Calculated properties

rhombohedral CrBO3 [R-3c] (ferromagnetic) was studied in DFT (PBEsol), where its maximum local spin moment equals 2.421 μB.
Within DFT (PBEsol), tetragonal HfV3O8 [P-4m2] (remark: doubtful) is found to have a maximum local spin moment of 0.845 μB.
hexagonal ordered MnSe0.5Te0.5 [P-6m2] ((11-20) biaxial strain, ε = -0.5%) was studied in BLYP, where its maximum local spin moment equals 3.911 μB.
MnCl3 [R3] was studied in r2SCAN+rVV10, where its maximum local spin moment equals 4.345 μB.
Within SCAN, monoclinic LiFeS2O8 [C2/m] (under 6 GPa pressure) is found to have a maximum local spin moment of 4.181 μB. In the lab, LiFeS2O8 (P21/c) at ambient pressure shows an ordered moment of 4.33 μB (for Fe, 1.85 K, neutron powder diffraction).
HfMoTiO6 [P3m1] was studied in DFT (PBEsol), where its maximum local spin moment equals 1.583 μB.
rhombohedral BiMn2SbO6 [R3] was studied in PBE+U, where its maximum local spin moment equals 4.000 μB.
Cs3MnBr5 [I4/mcm] was studied in r2SCAN meta-GGA, where its maximum local spin moment equals 4.435 μB.
Within DFT (PBE), hexagonal MgFe6In6 [P6/mmm] is found to have a maximum local spin moment of 2.280 μB.
monoclinic Ag3FeP2O8 [C2/m] was studied in r2SCAN meta-GGA, where its maximum local spin moment equals 4.210 μB.
trigonal ordered Cd2MnS1.5Se1.5 [P3m1] was studied in PBEsol0, where its maximum local spin moment equals 4.516 μB.
Within DFT (PBE), CuAlCr4S8 [F-43m] (-1% biaxial strain in the (111) plane) is found to have a maximum local spin moment of 2.980 μB. In experiments on unstrained CuAlCr4S8 (F-43m), the ordered moment is 2.2 μB (for Cr, 2 K, powder neutron diffraction).
orthorhombic Cs3Fe2O4 [Cmcm] was studied in PBE+U, where its maximum local spin moment equals 3.720 μB.
cubic Cs2NaFeF6 was studied in DFT (PBE), where its maximum local spin moment equals 4.147 μB.
Within PBE+U, monoclinic Li3Cr2NiO6 [C2/m] is found to have a maximum local spin moment of 2.810 μB.
orthorhombic Na4MgNi3F12 [Cmmm] was studied in r2SCAN meta-GGA, where its maximum local spin moment equals 1.770 μB.